## FeMnSSe (R3m)
DFT (PBE) results
net magnetization: 1.25 μ_B/atom

## Al3Sb2As (I-4m2)
optB88-vdW results
enthalpy of formation: -0.36 eV per atom

## CdSc2O4 (Fd-3m)
DFT (PBE) results
electron effective mass m*: 0.37 m_0

## rubidium fluoride (#225), +1% uniaxial strain along [110]
DFT (LDA) results
volume: 20.5 A^3/atom
measured: unstrained RbF (Fm-3m): volume = 22.43 Å³/atom (diffraction)

## ZrTiO4 (I-4m2), +3% uniaxial strain along [001], other dimensions held
GW (G₀W₀@PBEsol) results
calculated smallest valence-to-conduction band gap at the same k-point: 4.074 eV
measured: unstrained ZrTiO4 (alloy, Pbcn): band gap = 3.65 eV (diffuse reflectance at room temperature)

## ordered In₀.₅Ga₀.₅S (#187), +1.5% biaxial strain in the (0001) plane
PBE0@PBE results
calculated electronic band gap: 2.22 eV

## ZrW₂MoN₄ (#156), +1% uniaxial strain along [11-20]
LAK results
N(E) within ~0.2 eV of EF: 0.353 states/eV per atom

## Ga₃ScO₆ (#8), -2.4% biaxial strain in the (001) plane
DFT (PBEsol) results
longest Ga–neighbour distance in the first coordination sphere: 2.065 Å
strain component in the direction normal to (001): 1.736 %

## Al4NPAs2 (Cm)
DFT (r2SCAN) results
electron effective mass m*: 0.23 m_0

## hafnium diselenide, two-dimensional crystal
DFT (PBEsol) results
calculated electronic band gap: 0.44 eV

## kieserite-type MgH2SeO5 (C2/c), -3% uniaxial strain along [010]
PBE+D3(BJ) results
calculated smallest valence-to-conduction band gap at the same k-point: 3.299 eV

## rock-salt LaS (Fm-3m)
DFT (PBEsol) results
volume: 24.4 A^3/atom
measured: volume = 25.08 Å³/atom (diffraction)

## hexagonal Na3Sb (P63/mmc), +0.75% biaxial strain in the (0001) plane
hybrid DFT (HSE06) results
calculated smallest valence-to-conduction band gap at the same k-point: 1.029 eV
measured: Na3Sb (hexagonal, Na3As type, P63/mmc): band gap = 1.1 eV (n-type)

## Y₅Ni₂Bi (#140), +2.4% biaxial strain in the (001) plane
PW91 results
remark: doubtful: the average over energy may be far from the value at the Fermi level itself, and can even change the other way
N(E) within ~0.4 eV of EF: 1.018 states/eV per atom

## TlGaPAs (P3m1)
PBEsol+D3(BJ) results
remark: doubtful
N(E) within ~0.2 eV of EF: 0.040 states/eV per atom

## NaReO4 (I41/a)
DFT (PBE) results
elastic modulus C33: 39.57 GPa
elastic modulus C44: 9.04 GPa
Voigt-Reuss-Hill Poisson ratio ν_VRH: 0.331
longitudinal wave velocity of the polycrystalline aggregate: 2.642 km/s
vt (polycrystal): 1.329 km/s
θD from the mean sound velocity: 180.0 K